Task: estimate the r²SCAN result for Cu<sub>4</sub>HfTe<sub>4</sub> [I-42m].
Answer: bulk modulus 55 GPa

Q: What does r2SCAN+rVV10 give for the (001) surface of PdH6C4O4 [P21/m]?
A: The surface energy is 0.1 J/m².

Q: What does r²SCAN give for the (111) surface plane of BaScF<sub>5</sub> [C2/c]?
A: The surface energy is 0.3 J/m².

Task: estimate the HSE06 result for CaCN2 [R-3m].
Answer: calculated band gap 4.9 eV

Q: What does r2SCAN (on a learned potential's structures, which DFT didn't relax again where its forces were small, with any size correction from that potential's own relaxations) give for La<sub>3</sub>In<sub>5</sub>O<sub>12</sub> [Ia-3d] (ion: O, by: vacancy, directions: 3)?
A: The migration barrier for O by vacancies in all three directions is 0.59 eV.

Task: estimate the r²SCAN result for the (010) surface of SrMo2O4(AsO4)2 [P21/c].
Answer: adsorption energy of H on an anion -0.54 eV

Task: estimate the r2SCANh result for Hg<sub>8</sub>Zn<sub>7</sub>SnO<sub>16</sub> [C2/m].
Answer: energy of formation -1.0 eV per atom

Task: estimate the r²SCAN result for the (02-21) surface plane of Li<sub>4</sub>MgHg [P-3m1] (remark: perhaps lowered by a distortion).
Answer: surface energy 0.6 J/m²

Task: estimate the r2SCAN+rVV10 result for Rh5Te8 [P-3m1].
Answer: bulk modulus 77 GPa

Task: estimate the r²SCAN result for Hg<sub>5</sub>TeSe<sub>4</sub> [I-4m2].
Answer: bulk modulus 46 GPa

Task: estimate the HSE06 result for YTiNbO<sub>6</sub> [P2<sub>1</sub>/c].
Answer: calculated least direct gap 4.95 eV

Q: What does r2SCAN+rVV10 give for Sc<sub>4</sub>SeS<sub>4</sub> [Cm]?
A: The mean surface energy of the equilibrium shape is 0.72 J/m², the share of the equilibrium shape on its main form of face is 58 %, the flatness of the equilibrium shape is 1.147, the elongation of the equilibrium shape is 1.04, the sphericity of the equilibrium shape is 0.84 and the formation energy of a 5 nm particle is -2.044 eV per atom.

Task: estimate the r2SCAN+rVV10 result for the (001) surface plane of Zr<sub>3</sub>As [P4<sub>2</sub>/n].
Answer: work function 3.9 eV

Q: What does r²SCAN give for the (10-10) surface of TiMn2 [P63/mmc]?
A: The surface energy is 2.0 J/m².

Q: What does HSE06 give for Cu2MgIn2S5 [Cm]?
A: The net moment is 0.0 μB per atom.

Q: What does r2SCAN+rVV10 give for La<sub>4</sub>Pt<sub>3</sub>Si [Pmm2]?
A: The volume is 25 Å³ per atom.

Q: What does r²SCAN give for the (001) surface plane of Fe<sub>2</sub>Zn [Fmmm] (slab: large)?
A: The adsorption energy of N by r2SCAN is -1.63 eV, the adsorption energy of O by r2SCAN is -1.41 eV and the adsorption energy of N less that of O by r2SCAN is -0.22 eV.

Task: estimate the r2SCAN+rVV10 result for the (102) surface of YZnAsO [P4/nmm].
Answer: semilocal electron affinity 2.66 eV and semilocal ionisation energy 4.25 eV

Q: What does r²SCAN give for the (105) surface plane of ZrRh<sub>2</sub>Si<sub>2</sub> [I4/mmm]?
A: The surface energy is 2.0 J/m².

Task: estimate the HSE06 result for BaNiF<sub>4</sub> [Cmc2<sub>1</sub>].
Answer: calculated least direct gap 6.23 eV, density 5.06 g/cm³ and energy above competing phases -1 meV/atom

Task: estimate the r²SCAN result for YAg6Zn6 [Immm].
Answer: shear modulus 30 GPa and Young's modulus 82 GPa

Task: estimate the r²SCAN result for the (111) surface plane of SmBi<sub>3</sub>O<sub>6</sub> [Pa-3].
Answer: surface energy 0.6 J/m²

Task: estimate the r²SCAN result for ZnSc4N3 [P63/mmc].
Answer: density 4.39 g/cm³, energy above competing phases 68 meV/atom, cohesive energy 5.66 eV/atom and states at Fermi level 0.38 per eV per atom

Q: What does r²SCAN give for Ba3Y2F12 [P4/mbm]?
A: The calculated band gap is 8.0 eV.

Q: What does HSE06 give for Ra<sub>4</sub>CaHf<sub>5</sub>O<sub>15</sub> [R-3m]?
A: The calculated band gap is 5.2 eV.

Q: What does r²SCAN give for RhSbSe [P213]?
A: The net moment is 0.0 μB per atom.

Q: What does HSE06, of the electrons alone, at long wavelengths give for Bi<sub>2</sub>Si<sub>3</sub>O<sub>9</sub> [P6<sub>3</sub>/m]?
A: The birefringence is 0.052 and the refractive index is 1.789.

Q: What does HSE06 give for GaAl<sub>3</sub>N<sub>4</sub> [Pm]?
A: The calculated least direct gap is 4.93 eV.
Experiment gives Al0.75Ga0.25N (alloy, wurtzite, P63mc) a band gap of 5.25 eV (film, 300 K, deep-UV photoluminescence).

Task: estimate the r²SCAN result for the (11-1) surface plane of ScIn<sub>3</sub>N<sub>4</sub> [Cm].
Answer: surface energy 1.5 J/m²

Q: What does r2SCAN+rVV10 give for the (001) surface plane of Sb<sub>2</sub>OF<sub>8</sub> [P2/c]?
A: The ionization potential is 10.3 eV.

Task: estimate the r2SCAN+rVV10 result for LuPdGa<sub>2</sub> [Cmcm].
Answer: shear modulus 59 GPa and Young's modulus 153 GPa

Task: estimate the r²SCAN result for Fe8N [Fm-3m].
Answer: largest atomic moment 3.03 μB, magnetisation 2.44 T and size of the spin polarisation at Fermi level 73 %
As measured, Fe8N (α'', I4/mmm) has an ordered moment of 2.8 μB (powder, for Fe, 298 K, average over Fe sites, approximate, neutron diffraction) and a saturation magnetisation of 2.3 T (bulk material).